{"compound": "PbGe3Si2N8", "space_group": "C2, monoclinic", "method": "mBJ", "hole mass (harmonic mean over directions) [m_e]": 1.545}
{"compound": "SiGe", "space_group": "Amm2, orthorhombic", "system": "+1.2% biaxial strain in the (100) plane", "method": "GFN1-xTB (tight binding)", "volume [Å³ per atom]": 24}
{"compound": "PdCoOS", "space_group": "R3m, rhombohedral", "system": "+2% biaxial strain in the (11-20) plane, other dimensions held", "method": "PBEsol", "mean distance to the nearest neighbour [Å]": 2.045, "shortest distance from O to its first shell of neighbours [Å]": 2.015, "longest distance from O to its first shell of neighbours [Å]": 2.038}
{"compound": "LuGdIn2 intermetallic", "space_group": "Fm-3m, cubic", "method": "MACE-MPA-0 (machine-learned potential)", "remark": "without LO-TO splitting", "highest zone-center phonon frequency [cm⁻¹]": 104}
{"compound": "HfZrGe2O8", "space_group": "Amm2, orthorhombic", "method": "r2SCAN", "calculated smallest direct gap [eV]": 1.669}
{"compound": "Ba2NbTiO6", "space_group": "P4/mmm", "method": "MACE-MPA-0 (machine-learned potential)", "shear modulus (Hill average) [GPa]": 87.57, "Young's modulus (Hill average) [GPa]": 221.7, "Poisson's ratio (Hill average)": 0.266, "longitudinal speed of sound in a polycrystal [km/s]": 6.680, "transverse speed of sound in a polycrystal [km/s]": 3.771, "elastic Debye temperature [K]": 520.7}
{"compound": "Mo2SSe2Te", "space_group": "P3m1, trigonal", "method": "HSE06", "calculated band gap [eV]": 0.8}
{"compound": "TaSiC2", "space_group": "P3m1, trigonal", "system": "+4.5% biaxial strain in the (0001) plane", "method": "PW91", "density of states within about 0.2 eV of the Fermi level [states/eV per atom]": 0.491, "mean Fermi velocity [10⁵ m/s]": 3.389}
{"compound": "molybdenum iron aluminum germanide (Mo3Fe3AlGe)", "space_group": "Pm, monoclinic", "system": "+0.8% biaxial strain in the (010) plane", "method": "SCAN", "net magnetic moment [μB per atom]": 0.9}
{"compound": "HgCdSSe", "space_group": "Pmm2", "method": "PET-OMat-S (machine-learned potential)", "formation energy [eV per atom]": -0.4}
{"compound": "alpha-CsPbI3", "experiment": "CsPbI3 (Pnma): volume = 47.46 Å³/atom (295 K, diffraction)", "method": "r2SCAN", "volume [Å³ per atom]": 51}
{"compound": "titanium vanadium silicide (TiVSi4)", "space_group": "F222, orthorhombic", "method": "PET-MAD-S 1.6 (machine-learned potential)", "formation energy [eV per atom]": -0.5}
{"compound": "4H-Au", "space_group": "P6_3/mmc, hexagonal", "method": "EAM (force field)", "remark": "without LO-TO splitting", "highest zone-center phonon frequency [cm⁻¹]": 119}
{"compound": "hafnium molybdenum niobium nitride (HfMo2Nb2N5)", "space_group": "I4mm, tetragonal", "method": "WC", "calculated band gap [eV]": 0.0}
{"compound": "strontium tin titanium oxide (SrSnTi2O6)", "space_group": "P4mm, tetragonal", "method": "PBEsol", "remark": "doubtful", "hole mass (harmonic mean over directions) [m_e]": 0.733}
{"compound": "Zn2SSe", "space_group": "P-4m2, tetragonal", "system": "+3% biaxial strain in the (001) plane", "method": "LAK", "calculated band gap [eV]": 2.3}
{"compound": "Ti4CN3", "space_group": "Pmmm, orthorhombic", "system": "at 12 GPa", "method": "GFN1-xTB (tight binding)", "volume [Å³ per atom]": 9}
{"compound": "PtCu3", "space_group": "C2/m", "system": "-2.25% biaxial strain in the (100) plane", "method": "r2SCAN", "density of states within about 0.2 eV of the Fermi level [states/eV per atom]": 0.356, "mean Fermi velocity [10⁵ m/s]": 6.898, "energy relative to the unstrained cell [meV/atom]": 14.96, "mean in-plane stress, positive in tension [GPa]": -8.610}
{"compound": "niobium aluminum telluride (Nb4AlTe8)", "space_group": "F-43m, cubic", "system": "+3% biaxial strain in the (111) plane", "method": "PET-OMAD-S (machine-learned potential)", "volume [Å³ per atom]": 27}
{"compound": "copper oxide (CuO)", "space_group": "R-3m, rhombohedral", "system": "on the lattice of NiO", "method": "LAK", "density of states within about 0.4 eV of the Fermi level [states/eV per atom]": 0.694}
{"compound": "Heusler FeCo2In", "system": "at 3 GPa", "method": "PET-OMat-S (machine-learned potential)", "lowest optical phonon at the zone centre (negative if imaginary) [cm⁻¹]": 177.7}
{"compound": "In2PAs", "space_group": "P-4m2, tetragonal", "system": "+3% uniaxial strain along [001]", "method": "HSE06", "calculated band gap [eV]": 0.8}
{"compound": "HfZrSi2O8", "space_group": "I-4m2, tetragonal", "system": "+6.75% shear strain between [110] and [001]", "method": "PBE", "remark": "doubtful", "hole mass (harmonic mean over directions) [m_e]": 2.367}
{"compound": "Ti3V2Si3", "space_group": "P63/mcm", "method": "CHGNet 0.3.0 (machine-learned potential)", "volume [Å³ per atom]": 14}